Computed values

When C5H9NO3S (space group P1, triclinic) (at 3 GPa) is calculated with rVV10, the lowest zone-centre optic mode frequency (negative when imaginary) is 92.78 cm-1.

When monoclinic silver carbonate (under uniaxial strain of +1% in the [001] direction) is calculated with r²SCAN, the electron band mass is 0.73 m_0.

When HfSn2Se5S (space group Cm, monoclinic) is calculated with rev-vdW-DF2 (remark: doubtful: the gap is so narrow that the bands may be crossed or inverted), the calculated E_gap is 0.12 eV.

We ran HSE06+D3(BJ) on C2H7N3S2 (space group P-1, triclinic) (at 3 GPa) and found that its average volume per atom is 8.6 Å3/atom.

When W5Cr2 (space group C2/m, monoclinic) is calculated with r²SCAN, the minimum distance from W to its nearest neighbors is 2.635 Å and the first-shell W bond distance (max.) is 3.143 Å.

We ran MACE-MPA-0 (machine-learned potential) on Ga2Cu2La (space group P4/nmm, tetragonal) and found that its average volume per atom is 18.8 Å3/atom.

We ran HSE on Cu2SO3 (space group P21/c) (+1.6% biaxial strain in the (010) plane) and found that its strong-absorption onset (α = 10 μm⁻¹) is 3.827 eV, its reflectivity at 589 nm is 13.35 %, its real refractive index (589 nm) is 2.152, its extinction coefficient k at 589 nm is 0.000, its real refractive index (193 nm) is 1.948 and its extinction coefficient k at 193 nm is 0.920.

We ran DFT-LDA on SnInNiPd (space group P4mm, tetragonal) (uniaxially strained by -3.6% along [001], zero transverse strain) and found that its DOS near EF (about ±0.2 eV) is 0.368 states/eV per atom and its average band velocity magnitude at EF is 6.762 10⁵ m/s.

We ran WC on Cd3Mg2Te5 (space group R3m) and found that its average volume per atom is 34.2 Å3/atom.

When samarium disulfide (space group P4/nmm, tetragonal) is calculated with PET-OMat-S (machine-learned potential) (remark: doubtful: it includes the strain energy of another functional's geometry), the ΔE relative to P21/c is 67.66 meV atom⁻¹.

We ran optB88-vdW on arsenic monosulfide (space group P-3m1, trigonal) (remark: doubtful: the gap is so narrow that the bands may be crossed or inverted) and found that its calculated E_gap is 0.11 eV. Measurements on AsS (realgar, P21/c) find a band gap of 2.5 eV.

When BiNa2RbCs3As (space group P3m1, trigonal) is calculated with HSE12s, the calculated E_gap is 0.53 eV.

We ran SCAN on InAuNb (space group P6_3/mmc, hexagonal) and found that its formation energy from the elements is -0.15 eV per atom.

When C3H5N9 (space group P-1, triclinic) ((001)-plane biaxial strain: -2%) is calculated with r2SCAN+D3(BJ) (remark: doubtful), the hole conductivity effective mass (directional harmonic mean) is 5.303 m_0.

When Fe7PdPt4 (space group P-1, triclinic) is calculated with GGA-PBEsol, the density is 13.52 g cm⁻³, the average nearest-neighbour interatomic distance is 2.577 Å, the unit-cell edge length a is 5.244 Å, the lattice constant b is 5.835 Å, the c lattice constant is 5.994 Å and the avg. NN distance at the Fe site (12 neighbors) is 2.639 Å.

We ran DFT-LDA on NiZrAs (space group Cmcm, orthorhombic) and found that its calculated E_gap is 0.00 eV.

We ran r²SCAN on MnPt2Sb (space group I4/mmm) (on the lattice of MnRh2Sb) and found that its total magnetic moment per atom is 1.06 μ_B/atom.

We ran r2SCAN0 on InAl3P4 (space group Amm2) (+2% biaxial strain in the (100) plane) and found that its calculated E_gap is 2.77 eV.

We ran r2SCAN+rVV10 on C28H26N4S4 (space group P-1) (at 1.5 GPa) and found that its calculated E_gap is 0.81 eV.

When Al6Ag2NiMo (space group Amm2, orthorhombic) (at 3 GPa) is calculated with HSE, the calculated E_gap is 0.00 eV.

When SnZnIn2Se4 (space group I-42m, tetragonal) is calculated with GGA-PBEsol, the density is 5.991 g cm⁻³, the average nearest-neighbour interatomic distance is 2.687 Å, the unit-cell edge length a is 7.914 Å, the c lattice constant is 6.458 Å and the avg. NN distance at the In site (10 neighbors) is 3.318 Å.

We ran r²SCAN on BaCuIn (space group C2/m) and found that its formation energy from the elements is -0.29 eV per atom.

We ran GAM on AlCd2CuTe4 (space group I-42m, tetragonal) and found that its Debye temperature from elastic constants is 182.6 K.

We ran r²SCAN on NbTaSc2O8 (space group Pnc2, orthorhombic) and found that its formation energy from the elements is -3.37 eV per atom.

When CsPdC2N2Br (space group I4/mmm) (at 2 GPa) is calculated with HSE, the average volume per atom is 23.5 Å3/atom.

We ran DFT-LDA on NbMoSeTe3 (space group P-6m2) (remark: doubtful: it includes the strain energy of another functional's geometry) and found that its formation energy from the elements is -0.47 eV per atom.

When hydrogen bromide phase III ((001)-plane biaxial strain: +1.2%) is calculated with rev-vdW-DF2, the average volume per atom is 22.2 Å3/atom. In the lab, unstrained HBr (Cmc21) shows a volume of 23.36 Å³/atom (diffraction).

When LiTiCoSn (space group F-43m) (on the lattice of LiTiRhSn) is calculated with GGA-PBEsol, the average nearest-neighbour interatomic distance is 2.693 Å and the avg. NN distance at the Co site (8 neighbors) is 2.693 Å.

When BaPd2O4 (space group P21/m) is calculated with MACE-MPA-0 (machine-learned potential), the Voigt–Reuss–Hill shear modulus is 23.48 GPa, the VRH Young's modulus is 63.17 GPa, the isotropic Poisson ratio (VRH) is 0.345, the longitudinal wave speed cL in a polycrystal is 3.879 km s⁻¹, the isotropic aggregate VS is 1.887 km s⁻¹ and the Debye temperature from elastic constants is 256.5 K.

When Al4Ag3La2Ge (space group P-4m2, tetragonal) is calculated with DFT-LDA (remark: doubtful: it includes the strain energy of another functional's geometry), the formation energy from the elements is -0.44 eV per atom.

We ran Tersoff (force field) on orthorhombic tridymite (SiO2) (space group C2221) (+1% uniaxial strain along [100]) and found that its strain-induced change in total energy is 0.370 meV atom⁻¹ and its uniaxial stress (+ tensile, − compressive) is 0.744 GPa.

We ran GGA-PBEsol on Ni5PtFeMn (space group P4/mmm, tetragonal) and found that its average volume per atom is 11.4 Å3/atom.